rev-vdW-DF2 predicts that SnGeS2Se2 (Cm, #8) has a mean atomic volume of 23.0 Å³ per atom.
MACE-MPA-0 (machine-learned potential) gives intermetallic MoMn2Ga (Fm-3m, #225) a mean atomic volume of 13.2 Å³ per atom.
r2SCAN+SOC gives rock-salt strontium polonide a mean atomic volume of 40.3 Å³ per atom. Experiment gives it a volume of 39.23 Å³/atom (diffraction).
SevenNet-l3i5+D3(BJ) (machine-learned potential) predicts that SrBa2Si3O9 (R-3m, #166) has a mean atomic volume of 11.5 Å³ per atom.
PET-MAD-S 1.6 (machine-learned potential) gives Pt3Te2 (platinum telluride) (R32, #155) a mean atomic volume of 21.2 Å³ per atom.
GGA-PBEsol predicts that Sc4GeO8 (C2/m, #12) has a mean atomic volume of 11.8 Å³ per atom.
PET-OMat-S+D3(BJ) (machine-learned potential) gives Zn2Hg3S2Te3 (Cm) a mean atomic volume of 28.4 Å³ per atom.
MACE-MPA-0 (machine-learned potential) gives intermetallic Ta2NbCo2Cu (I4/mmm, #139) a mean atomic volume of 14.5 Å³ per atom.
PET-OMat-S (machine-learned potential) predicts that Ti5Sb (titanium antimonide) (Cmmm, #65) has a mean atomic volume of 17.8 Å³ per atom.
PET-OMat-S (machine-learned potential) gives Hf4NiPtSi6 (Fmm2) a mean atomic volume of 16.2 Å³ per atom.
GGA-PBEsol predicts that VMoTaO6 (vanadium molybdenum tantalum oxide) (P-42_1m, #113) has a mean atomic volume of 10.7 Å³ per atom.
SevenNet-l3i5 (machine-learned potential) gives intermetallic SrPtZn (Pnma, #62) a mean atomic volume of 22.3 Å³ per atom.